Calculated properties

crystal & symmetry & case & method & result & experimental value \\
\hline
GdBi2O4Cl & P4/mmm & -2% biaxial strain in the (001) plane & DFT-PBEsol & V/N 16.2 A^3/atom & unstrained GdBi2O4Cl (P4/mmm): volume 16.75 Å³/atom (diffraction) \\
hexagonal Co$_{4}$LaB & P6/mmm & magnetic ordering: ferromagnetic & DFT-r2SCAN & computed energy band gap 0.00 eV & - \\
Sn4Ta4TeSe3 & I4mm & - & HSEsol & computed energy band gap 0.00 eV & - \\
monoclinic Ru$_{2}$La$_{3}$Ge$_{3}$ & C2/m & -2% isotropic strain within the (010) plane & DFT-r2SCAN & longest Ge–X distance (X = first-shell neighbor) 3.646 Å; strain perpendicular to the (010) plane 0.854 % & - \\